DFT results

Li$_2$LaMg$_{12}$InS$_{16}$ (P4/mmm, #123) by r2SCAN meta-GGA => average volume per atom 18.4 A^3/atom
Ga(OH)2Cl (C2/c) by r2SCAN meta-GGA => average volume per atom 16.1 A^3/atom
Zn$_6$SbIO$_{12}$ (R$\bar{3}$, #148) by r2SCAN+rVV10 => average volume per atom 11.3 A^3/atom
Li$_2$ZnSiTe$_4$ (I$\bar{4}$, #82) by HSE06 hybrid DFT => average volume per atom 29.3 A^3/atom
CsBaVO4 (Pnma) by r2SCAN meta-GGA => average volume per atom 18.4 A^3/atom
NaCl-type calcium monotelluride by r2SCAN+rVV10 => average volume per atom 32.0 A^3/atom [expt.: volume = 31.93 Å³/atom (diffraction)]
BiSc$_7$In$_8$F$_{48}$ (R$\bar{3}$, #148) by r2SCAN0 => average volume per atom 16.1 A^3/atom
Zr8N7 (C2/m) by r2SCAN meta-GGA => average volume per atom 12.9 A^3/atom